Calculated properties

* orthorhombic W₂IrNi (#25): DFT (PBEsol) (remark: without LO-TO splitting) highest phonon wavenumber at q = 0 (without LO–TO splitting) 230 cm^-1
* TlBiF4 (P4/mmm): DFT (r2SCAN) lowest Γ-point phonon frequency excluding acoustic modes (imaginary reported as negative) 43.76 cm^-1
* LiAg2In3O6 (C2/m): AM05 (remark: doubtful: it includes the strain energy of another functional's geometry) E_form -1.30 eV per atom
* tetragonal Mg₂AgInSe₄ (#121), under an applied pressure of 1 GPa: PET-OMat-S+D3(BJ) (machine-learned potential) volume per atom 26.2 A^3/atom
* trigonal RbZnScBr₆ (#149): hybrid DFT (HSE06) electron effective mass 1.00 m_e
* ThCr2Si2-type SrCo2Si2 (I4/mmm), -0.5% biaxial strain in the (001) plane: DFT (r2SCAN) lowest Γ-point phonon frequency excluding acoustic modes (imaginary reported as negative) 154.1 cm^-1
* CoAsS (Pmn21): DFT (r2SCAN) lattice parameter along the a axis 3.466 Å, unit-cell edge length b 4.585 Å, cell length c 5.547 Å, calculated density 6.250 g/cm^3, mean NN distance 2.269 Å [experimental value: CoAsS (cobaltite, Pca21): density = 6.33 g/cm³ (natural mineral)]
* monoclinic Mg₂Hf₂GeO₈ (#5): MACE-MPA-0+D3(BJ) (machine-learned potential) E_form -2.95 eV per atom
* rhombohedral AlBP₂ (#160), under an applied pressure of 6 GPa: WC (remark: doubtful: the gap is so narrow that the bands may be crossed or inverted) calculated minimum direct band gap 1.497 eV
* tetragonal Al₂PBi (#122), uniaxial strain ε = -3% along [001]: hybrid DFT (HSE06) calculated E_g 1.26 eV
* 6H-ZnS, under an applied pressure of 1.5 GPa: DFT (PBEsol) (remark: without LO-TO splitting) highest phonon wavenumber at q = 0 (without LO–TO splitting) 346 cm^-1 [experimental value: ZnS (F-43m) at ambient pressure: highest zone-centre phonon = 277 cm⁻¹ (Raman scattering at room temperature)]
* monoclinic YScGe₂O₇ (#5), under biaxial strain of -0.8% in the (001) plane: DFT (PBEsol) calculated E_g 4.09 eV
* monoclinic BeMg₃Te₄ (#8), uniaxial ε_[010] = -1.5%, ε_⊥ = 0: SCAN+rVV10 calculated E_g 2.65 eV
* orthorhombic Ta₅Nb (#65): DFT (LDA) electronic density of states near the Fermi level (within about 0.2 eV) 1.384 states/eV per atom
* tetragonal TiAuAl₂ (#123): MACE-MPA-0 (machine-learned potential) C44 85.30 GPa, VRH Poisson's ratio 0.275, polycrystalline longitudinal sound velocity 5.359 km s⁻¹, v_t (polycrystal) 2.986 km s⁻¹, θ_D from the mean sound velocity 395.7 K
* orthorhombic CuGeO₃, under biaxial strain of +1% in the (001) plane: rVV10 (remark: not the ground state; doubtful: the gap is so narrow that the bands may be crossed or inverted) calculated E_g 0.07 eV [experimental value: unstrained CuGeO3 (orthorhombic chain germanate, Pmma): band gap = 3.5 eV (optical absorption)]